| crystal | space group | functional | birefringence magnitude | index of refraction (n) | experimental value |
|---|---|---|---|---|---|
| RbBr3 | Cmcm | r²SCAN, of the electrons alone, at long wavelengths | 0.640 | 1.987 | - |
| LiBeSnF7 | P21/c | r²SCAN, of the electrons alone, at long wavelengths | 0.014 | 1.314 | - |
| LaBr3(ClO2)2 | P-1 | r²SCAN, of the electrons alone | 1.019 | 2.141 | - |
| NaLi2Sb | Fm-3m | r²SCAN, of the electrons alone, at long wavelengths | 0.000 | 2.780 | - |
| ZnNbVO6 | Cm | r²SCAN, of the electrons alone | 0.237 | 2.255 | - |
| Sr2H3I | P-3m1 | r²SCAN, of the electrons alone, at long wavelengths | 0.040 | 2.055 | - |
| BaHgI2 | Fm-3m | r²SCAN, of the electrons alone | 0.000 | 2.302 | - |
| Pb5I2F8 | R3m | r²SCAN, of the electrons alone | 0.034 | 2.102 | - |
| SrTlAs | Pnma | r²SCAN, of the electrons alone | 0.372 | 3.602 | - |
| CsCuF4 | I4/mcm | r²SCAN, of the electrons alone, at long wavelengths | 0.113 | 1.554 | - |
| BiTe2O5Cl | P4/mmm | r²SCAN, of the electrons alone | 0.290 | 2.661 | - |
| As2Te2S | P21/c | r²SCAN, of the electrons alone, at long wavelengths | 0.963 | 3.507 | - |
| HgMoO4 (mercuric molybdate) | C2/c | r²SCAN, of the electrons alone, at long wavelengths | 0.332 | 2.264 | - |
| claudetite II (arsenious oxide) | - | HSE06+D3, of the electrons alone, at long wavelengths | 0.171 | 1.871 | size of the birefringence = 0.14 (claudetite, greatest minus least index), refractive index = 1.92 (claudetite, at 589 nm, anisotropic crystal) |
| PbBiScSe4 | P2/m | r²SCAN, of the electrons alone, at long wavelengths | 0.116 | 3.729 | - |
| PbSc2Br4Cl4 | C2/m | r²SCAN, of the electrons alone, at long wavelengths | 0.277 | 1.950 | - |
| Li2ZnCl4 | I-42m | r²SCAN, of the electrons alone, at long wavelengths | 0.011 | 1.616 | - |
| Mg(ClO2)2 (magnesium chlorite) | P-1 | r²SCAN, of the electrons alone | 0.248 | 1.685 | - |
| half-Heusler LiZnAs | F-43m | HSE06, of the electrons alone, at long wavelengths | 0.000 | 3.120 | - |
| Be2Ru(CN)6 | Immm | r²SCAN, of the electrons alone, at long wavelengths | 0.095 | 1.623 | - |
| HP-bismuth sesquioxide | P31c | r²SCAN, of the electrons alone, at long wavelengths | 0.020 | 2.590 | Bi2O3 (monoclinic, P21/c): refractive index = 2.45 (at 589 nm, only one index listed) |
| Lu2(CN2)Br4 | C2/m | r²SCAN, of the electrons alone | 0.264 | 1.843 | - |
| MoTe2 (molybdenum(IV) telluride) | P63/mmc | HSE06+D3, of the electrons alone, at long wavelengths | 0.892 | 4.060 | size of the birefringence = 1.54 (roughly, negative, for light of 1,550 nm, by spectroscopic ellipsometry, on exfoliated multilayer flakes), refractive index = 4.84 (2H, at 1550 nm, in the basal plane, spectroscopic ellipsometry) |
| Li4BN2(N3) | Cmmm | HSE06, of the electrons alone, at long wavelengths | 0.404 | 1.636 | - |